Computed values

crystal; symmetry; method; result; experiment
tetragonal Co4Rh; I4/m; DFT-r2SCAN; "lattice constant a 5.710 Å; lattice constant c 3.573 Å; density 9.656 g/cm³; mean distance to the nearest neighbour 2.507 Å; shortest distance from Rh to its first shell of neighbours 2.551 Å; longest distance from Rh to its first shell of neighbours 2.556 Å"; -
orthorhombic silver aluminate; -; DFT-r2SCAN; "lattice constant a 5.393 Å; lattice constant b 6.970 Å; lattice constant c 5.418 Å; density 5.441 g/cm³; mean distance to the nearest neighbour 1.904 Å; shortest distance from Ag to its first shell of neighbours 2.345 Å"; a = 5.431, b = 6.98, c = 5.375 Å (diffraction, on the paper's own axes)
tetragonal Nb2Pt; P4/nmm; DFT-r2SCAN; "lattice constant a 3.351 Å; lattice constant c 9.200 Å; density 12.24 g/cm³; mean distance to the nearest neighbour 2.740 Å; mean distance from Nb to its 14 nearest neighbours 3.027 Å"; -
tetragonal Mg2Hf2Zr; I4/mmm; DFT-r2SCAN; "lattice constant a 3.166 Å; lattice constant c 22.27 Å; density 7.391 g/cm³; mean distance to the nearest neighbour 3.137 Å"; -